Simulation summary

orthorhombic ZnEu2BaO5 [Immm, no. 71]; r²SCAN; largest atomic moment: 5.96 μB; magnetisation: 1.07 T; lead of parallel spins over the best other order: 5 meV per magnetic atom
Sc2VIr5B2 [P4/mbm]; GGA-PBE; largest atomic moment: 0.67 μB; magnetisation: 0.07 T; size of the spin polarisation at Fermi level: 29 %; lead of parallel spins over the best other order: 3 meV per magnetic atom
W2MoO2Br11 [P1]; r2SCAN+rVV10; largest atomic moment: 2.06 μB; magnetisation: 0.00 T; lead of parallel spins over the best other order: -197 meV per magnetic atom
rhombohedral Ni6FeScLu [R-3m, no. 166]; r²SCAN; largest atomic moment: 2.93 μB; magnetisation: 0.43 T; size of the spin polarisation at Fermi level: 60 %; lead of parallel spins over the best other order: 13 meV per magnetic atom
rhombohedral CrAlO3 [R-3, no. 148]; GGA-PBE; largest atomic moment: 2.30 μB; magnetisation: 0.00 T; lead of parallel spins over the best other order: -143 meV per magnetic atom
monoclinic CoLiO2 [C2/m, no. 12]; r²SCAN; largest atomic moment: 2.43 μB; magnetisation: 0.36 T; lead of parallel spins over the best other order: 17 meV per magnetic atom
beta-Cu(HCO2)2; r²SCAN; largest atomic moment: 0.67 μB; magnetisation: 0.00 T; lead of parallel spins over the best other order: -23 meV per magnetic atom
hexagonal Fe2MnBa3O9 [P-6m2, no. 187]; r²SCAN; largest atomic moment: 3.71 μB; magnetisation: 0.00 T; lead of parallel spins over the best other order: -30 meV per magnetic atom
TiCrGe [I4/mmm]; r²SCAN; largest atomic moment: 2.81 μB; magnetisation: 0.00 T; size of the spin polarisation at Fermi level: 0.0 %; lead of parallel spins over the best other order: -281.1 meV per magnetic atom
hexagonal Be2Eu3Si4 [P-62m, no. 189]; r²SCAN; largest atomic moment: 6.77 μB; magnetisation: 1.39 T; size of the spin polarisation at Fermi level: 70 %; lead of parallel spins over the best other order: 36 meV per magnetic atom
trigonal Li2FeS2O8 [P-3, no. 147]; r2SCAN+U (remark: the magnetic order is undecided); largest atomic moment: 3.54 μB; magnetisation: 0.31 T; lead of parallel spins over the best other order: 0.0 meV per magnetic atom [lab value: Li2FeS2O8 (P21/c): ordered moment 3.23 μB (for Fe, 1.85 K, neutron powder diffraction)]
rhombohedral VCr3O6 [R-3, no. 148]; r2SCAN+U; largest atomic moment: 2.45 μB; magnetisation: 0.00 T; lead of parallel spins over the best other order: -34 meV per magnetic atom